First-principles data

* RbK5AsBi [P-6m2]: MACE-MPA-0 (machine-learned potential) volume 43.5 Å³/atom
* Y6Ge2Se3S [P-1]: r2SCAN density of states within about 0.4 eV of the Fermi level 0.278 states/eV per atom
* CaEuPBr [P2/m]: HSE06 largest spin moment on one atom 6.704 μB
* PbCu2S2Se [Cm]: WC density of states within about 0.4 eV of the Fermi level 0.598 states/eV per atom
* Cu8FeBe7 [Fd-3m], far pair: HSE06 density of states within about 0.4 eV of the Fermi level 0.253 states/eV per atom, spin polarisation near the Fermi level -14.15 %, net spin moment of the cell 6.437 μB, largest spin moment on one atom 3.192 μB
* MgTaRu2 [Fm-3m], (110) surface, 6.6 Å film: LDA work function 4.71 eV
* Cu5Co2 [C2/m], (100) surface, 4.1 Å film: HSE06 (remark: doubtful: it includes the strain energy of another functional's geometry) surface energy 1.52 J/m2
* TaAgRb2S4 [Fddd], (010) surface, 16.9 Å film: HSE06 surface energy 0.20 J/m2
* AlZn2LiO4 [I-42m]: HSE06 computed widest gap near the Fermi level 4.350 eV, computed gap between filled and empty levels 4.350 eV
* MoZr5 [P4/mmm], (110) surface, 7.0 Å film: r2SCAN+SOC work function 4.11 eV
* Pb2MgS3 [Immm], neutral Pb monovacancy (V_Pb), 30-atom cell, from the pure elements: PET-OMat-S (machine-learned potential) defect formation energy 1.78 eV
* CoPS [P21/c], (010) surface, 5.3 Å film: PBEsol ionization energy 4.99 eV
* tetragonal spinel V2ZnO4: PBEsol lattice constant a 5.839 Å, lattice constant c 8.380 Å; vs experiment: a = 5.953, c = 8.374 Å (1.8 K, neutron powder diffraction)
* B20 RuGe [P213], substitutional Be on the Ru site (Be_Ru), 25% Be: HISS+SOC computed widest gap near the Fermi level 0.529 eV, computed gap between filled and empty levels 0.529 eV; vs experiment: undoped RuGe (B20 cubic, P213): band gap 0.15 eV (ceramic, electrical resistivity)
* ordered Hf0.8Zr0.2S1.6Te0.4 [P3m1], neutral S monovacancy (V_S) (site 4 of 8), 45-atom cell, from the pure elements: HSE06+D3(BJ) (remark: doubtful: it includes the strain energy of another functional's geometry) defect formation energy 4.93 eV
* α-FeBiO3, substitutional Nb on the Bi site (Nb_Bi), 1 in 8: r2SCAN+rVV10 net spin moment of the cell 2 μB, largest spin moment on one atom 3.864 μB